DFT results

orthorhombic Bi₂Ag₂La(1 0 1) surface (space group Cmcm, no. 63)
functional: r²SCAN+rVV10
E_surf: 0.94 J/m^2

monoclinic Cd₂Ge₂AsP₃ (space group C2, no. 5), germanium-on-arsenic antisite defect
functional: r²SCAN, against HSE06's band edges
acceptor level position above Ev: 0.48 eV
ionization energy of the deepest defect level, measured from the nearer band edge: 0.48 eV

cubic TlDy (space group Pm-3m, no. 221)
functional: DFT (r2SCAN)
mass density: 11.42 g/cm³
energy above the convex hull of competing phases: 16 meV/atom
density of states at the Fermi level: 0.69 per eV per atom

rhombohedral NiSnB₂O₆(01-12) surface (space group R-3, no. 148)
functional: DFT (r2SCAN)
E_surf: 1.17 J/m^2

orthorhombic ZnLiI₃(0 1 0) surface (space group Cmc2₁, no. 36)
functional: r²SCAN+rVV10
VBM depth below vacuum: 6.55 eV

Ta11Ir4 (space group P42/mnm)
functional: DFT-PBEsol
mass density: 18.29 g/cm³
energy above the convex hull of competing phases: 26 meV/atom
density of states at the Fermi level: 0.62 per eV per atom

triclinic MgTm₈Pb₁₅Sb₈O₄₈ (space group P1, no. 1)
functional: r²SCANh
remark: 4f moments left out
net spin moment: 0.00 μB/atom

CsCl-type InY(1 0 0) surface
functional: DFT (r2SCAN)
E_surf: 1.23 J/m^2

tetragonal BiY₂(0 0 1) surface (space group I4/mmm, no. 139)
functional: DFT (r2SCAN)
r2SCAN molecular adsorption energy of CH₄: -0.16 eV

rhombohedral ZrYN₂ (space group R-3m, no. 166), interstitial copper
functional: DFT (r2SCAN)
binding energy of a single interstitial Cu atom: -5.92 eV
relaxation volume of one Cu interstitial: 16.5 Å³
total magnetic moment of the cell with one extra Cu atom relative to the pristine cell: 0.00 μ_B

Ba(SCN)Cl (space group P21/m)
functional: r²SCAN+U ΔSCF, scaled to measurement
est. first 4f-to-5d transition energy of Ce(III) in absorption: 3.78 eV

Ca2YSbO6 (space group R-3)
functional: an estimate of Ce³⁺'s light (r²SCAN+U ΔSCF and a learned potential's force constants, scaled to measurement)
estimated Eem (Ce³⁺, 5d→4f): 2.36 eV

CaLa3Fe4O12 (space group Pm)
functional: DFT (r2SCAN)
mass density: 6.16 g/cm³
energy above the convex hull of competing phases: 10 meV/atom
cohesive energy: 5.98 eV per atom
density of states at the Fermi level: 0.12 per eV per atom

InGeO3 (space group P-31m)
functional: r²SCAN+rVV10
average volume per atom: 14.5 Å^3/atom

monoclinic CrSnP₂O₈ (space group P2₁/m, no. 11)
functional: r²SCAN+U
maximum on-site magnetic moment: 3.09 μ_B
saturation magnetization: 0.00 T
energy advantage of parallel spin alignment over the best alternative arrangement: -2 meV per magnetic atom

rhombohedral MgKAsO₄ (space group R-3, no. 148)
functional: DFT (r2SCAN)
compression modulus: 65 GPa

orthorhombic Sc₃Ge₇ (space group Cmmm, no. 65)
functional: DFT (r2SCAN)
elongation ratio of the Wulff shape: 1.05
equilibrium crystal shape (ECS) flatness: 1.01
largest {hkl} Wulff area fraction: 23 %
average surface energy γ_avg of the Wulff particle: 0.856 J/m^2
formation energy of a 5-nanometer particle: -0.330 eV per atom
Wulff shape sphericity Ψ: 0.94

foordite Nb₂SnO₆
functional: hybrid DFT (HSE06)
average volume per atom: 13.0 Å^3/atom
measured: volume = 12.87 Å³/atom (diffraction)

rhombohedral Fe₈MnHf₃(01-15) surface (space group R3m, no. 160)
functional: DFT (r2SCAN)
E_surf: 2.63 J/m^2

Co23Rh24CdAs24 (space group Pm)
functional: DFT (r2SCAN)
compression modulus: 194 GPa

HfAu3 (space group Pmmn)
functional: DFT (r2SCAN)
average volume per atom: 18.0 Å^3/atom

hexagonal Ir₃GdB₂(10-11) surface (space group P6/mmm, no. 191)
functional: DFT (r2SCAN)
WF: 4.03 eV

monoclinic Mn₅O₈(3 1 -1) surface (space group C2/m, no. 12), on: cation
functional: r²SCAN+U
Ead of H₂O on a metal(loid) cation: -1.08 eV
Ead of NH₃ on a metal(loid) cation: -1.38 eV
adsorption energy difference (H₂O minus NH₃) at a metal or metalloid cation site: 0.30 eV

monoclinic SnSc₂O₅ (space group C2/c, no. 15)
functional: hybrid DFT (HSE06)
net spin moment: 0.00 μB/atom